When Ga7Te10 (R32) is calculated with PET-OMat-S+D3(BJ) (machine-learned potential), the formation energy per atom is -0.29 eV per atom. In the lab, Ga7Te10 (R32) shows a formation enthalpy of -958 kJ/mol (relying on a tabulated enthalpy of Ga₂Te₃, at 298 K, by the electromotive force method).
We ran r²SCAN+rVV10 on monoclinic CoIrCu4In6 (C2/m, No. 12) and found that its formation energy per atom is 0.06 eV per atom.